When HfZrN2 (hafnium zirconium nitride) [C2/m] is calculated with r²SCAN, the length of lattice vector a is 10.65 Å, the b lattice parameter is 3.210 Å, the unit-cell edge length c is 5.600 Å, the crystal density is 10.49 g/cc, the average nearest-neighbor distance is 2.253 Å and the β (conventional cell) is 100.2 degrees.
We ran GGA-PBEsol on polarite (BiPd) (-1.6% (100) biaxial strain) and found that its length of lattice vector a is 8.974 Å, its b lattice parameter is 7.081 Å, its unit-cell edge length c is 10.42 Å, its crystal density is 12.65 g/cc, its average nearest-neighbor distance is 2.852 Å and its shortest Bi–X distance (X in the first shell) is 2.811 Å. In experiments on BiPd (Cmc21), a = 8.707, b = 7.203, c = 10.662 Å (diffraction, on the paper's own axes). In experiments on unstrained BiPd (sobolevskite, P63/mmc), the density is 11.88 g/cm³ (X-ray density).